- Na3Gd(CO3)3 in Ama2, orthorhombic: r²SCAN atomic volume 12.0 A^3/atom [experiment: volume 12.14 Å³/atom (293 K, diffraction)]
- Sc3RhIn2AlGe2 in Amm2, orthorhombic: r²SCAN interband part of Im ε(ω) at a photon energy of 3 eV 19, interband part of Im ε(ω) at a photon energy of 5 eV 9.2
- Zr3Co6Ge2 in Im-3m: r²SCAN DOS(E_F) 0.76 per eV per atom
- La3Al2Sn4 in C2/m, monoclinic: r²SCAN average Bader volume of La 25.3 Å^3, average Bader volume of Al 16.1 Å^3, average Bader volume of Sn 35.2 Å^3
- Ca3Ir3Zn in Cmcm, orthorhombic: r²SCAN real permittivity ε′ at 633 nm 3.0, imaginary part of the dielectric function at 633 nm 18
- NiSi64 in R-3m, rhombohedral: r²SCAN E(VB) − E(VB−1) 0.00 eV
- BaPtS2 in Cmcm, orthorhombic: r²SCAN+rVV10 shifted to the HSE06 gap index of refraction along a at a wavelength of 589 nm 2.98, refractive index for 589 nm light polarised parallel to the b-axis 2.47, refractive index n_c at 589 nm 3.27
- ZnInP in R-3m: r²SCAN width of the hyperbolic region 0.18 eV, average interband ε₂ between 800 and 2500 nm 8.9